{"compound": "HfNbC2", "system": "(11-20) film, about 8 Å thick ({110} on the underlying cubic axes)", "method": "DFT-PBEsol", "work function [eV]": 3.69}
{"compound": "ZnCdBe₂Te₃Se", "space_group": "Cm", "system": "(010) surface plane, 6.2 Å thick", "method": "HSE06@PBE", "calculated minimum direct band gap [eV]": 2.502}
{"compound": "Al₃Cu₂", "space_group": "P3̄m1", "method": "DFT (LDA)", "volume [Å3/atom]": 14.1}
{"compound": "SnSSe", "space_group": "P2/m", "system": "2D slab, 5L", "method": "PET-OMAD-S+D3(BJ) (machine-learned potential)", "cleaving energy [J/m^2]": 0.58}
{"compound": "NiPtRu₂", "space_group": "P4mm", "method": "DFT-PBE", "electronic DOS in a window of about ±0.2 eV centered on the Fermi energy [states/eV per atom]": 1.254, "mean Fermi velocity ⟨vF⟩ [10⁵ m/s]": 3.673}
{"compound": "AlIn₄PAs₄", "space_group": "R3m", "system": "(112̄0) surface plane, 4.3 Å thick", "method": "DFT-r2SCAN", "VBM depth below vacuum [eV]": 5.52}
{"compound": "GeSiO₄", "space_group": "Cmmm", "system": "(010) surface plane, 15.3 Å thick", "method": "DFT-r2SCAN", "VBM depth below vacuum [eV]": 8.02}
{"compound": "GeSi₂C₂Sn", "space_group": "Cm", "system": "(010) surface plane, 6.9 Å thick", "method": "r2SCAN+rVV10", "calculated minimum direct band gap [eV]": 0.583}
{"compound": "PtTiSe₂Te₂", "space_group": "Pm", "system": "2D slab, 1L nanosheet", "method": "r2SCAN+rVV10", "electronic DOS in a window of about ±0.2 eV centered on the Fermi energy [states/eV per atom]": 0.259}
{"compound": "monoclinic Cr₃Te₄", "system": "(110) surface plane, 3.7 Å thick", "method": "DFT-PBE", "electronic DOS in a window of about ±0.2 eV centered on the Fermi energy [states/eV per atom]": 0.422, "degree of spin polarisation around EF [%]": 100, "largest local spin magnetic moment μ_spin [μ_B]": 4.241}
{"compound": "AlY₂Si₂", "space_group": "Immm", "system": "(100) surface plane, 8.2 Å thick", "method": "DFT-PBE", "work function [eV]": 3.66}
{"compound": "bcc Mo", "system": "(110) surface plane, 8.9 Å thick", "method": "DFT-r2SCAN", "work function [eV]": 4.65, "experiment": "work function = 4.95 eV ((110) face)"}